Simulation summary

According to BEEF-vdW, Co4Ti3 in I4/mmm, tetragonal has an E_f of -0.18 eV atom⁻¹.

At the DFT-r2SCAN level, InSnO4 in I-4m2, tetragonal shows a crystal density of 5.718 g/cc, a mean nearest-neighbor separation of 2.062 Å, a cell length a of 4.063 Å, a length of lattice vector c of 10.47 Å and a mean distance d_avg of the 6 nearest atoms from the In site of 2.157 Å.

According to DFT-r2SCAN, Nb3Si2 in P4/mbm (-2% biaxial strain in the (110) plane) has a density of electronic states g(E) within roughly 0.2 eV on either side of the Fermi level of 0.642 states/eV per atom, an energy difference ΔE with respect to the unstrained lattice of 16.80 meV per atom and a mean in-plane stress σ∥ (positive = tensile) of -8.417 GPa.

At the MACE-MPA-0 (machine-learned potential) level, In3YMg2 in Cmmm, orthorhombic shows an E_f of -0.29 eV atom⁻¹.

At the r2SCAN+SOC level, Al3Ag3Zr2Sc in Amm2, orthorhombic (remark: doubtful: it includes the strain energy of another functional's geometry) shows an E_f of -0.32 eV atom⁻¹.

According to r2SCAN+rVV10, ReNb2S3Se3 in Cm, monoclinic has a crystal density of 6.459 g/cc, a mean nearest-neighbor separation of 2.467 Å, a cell length a of 12.76 Å, a b-axis lattice constant of 3.326 Å, a length of lattice vector c of 9.989 Å and a β (conventional cell) of 121.2 degrees.

According to PET-OMat-S (machine-learned potential), InGa5P4Sb2 in Pmm2, orthorhombic (remark: without LO-TO splitting) has an ω_max(Γ) of 354 cm^-1.

According to optPBE-vdW, Hf2S3 in C2/m, monoclinic has a reflectance (589 nm) of 31.45 %, an optical constant n at 589 nm of 1.498, an Im(ñ) at 589 nm of 1.582, an optical constant n at 193 nm of 2.394 and an Im(ñ) at 193 nm of 1.841.

At the r2SCAN+rVV10 level, Bi3InAg2 in Amm2, orthorhombic (+0.5% biaxial strain in the (001) plane) shows a density of electronic states g(E) within roughly 0.2 eV on either side of the Fermi level of 0.395 states/eV per atom.

At the MACE-MPA-0 (machine-learned potential) level, Sn2PbSr3O9 in P-3m1, trigonal shows a V/N of 14.5 Å^3/atom.

At the DFT-PBEsol level, Si4Se5S in C2/m, monoclinic shows a crystal density of 4.509 g/cc, a mean nearest-neighbor separation of 2.461 Å, a cell length a of 15.62 Å, a b-axis lattice constant of 3.510 Å, a length of lattice vector c of 7.411 Å and a β (conventional cell) of 102.3 degrees.

At the SCAN level, GaSe2 in P1, triclinic (+0.8% uniaxial strain along [100]) (remark: doubtful) shows a hole effective mass (harmonic mean over directions) of 1.317 m0.

According to DFT-r2SCAN, VRuCoSi3 in Pmm2 has a V/N of 14.0 Å^3/atom.

According to DFT-r2SCAN, Co4IrZr in F-43m, cubic (+1% uniaxial strain along [001]) has a V/N of 12.9 Å^3/atom.

According to DFT-HSE06, Ni3CoPd2Ir2Si4 in Pmm2, orthorhombic has a calculated band-gap energy of 0.00 eV.

At the MACE-MPA-0 (machine-learned potential) level, WIn6O12 in R-3, rhombohedral (+0.8% biaxial strain in the (10-10) plane) shows a V/N of 13.0 Å^3/atom. When unstrained WIn6O12 (R-3) is measured, the volume is 12.19 Å³/atom (diffraction).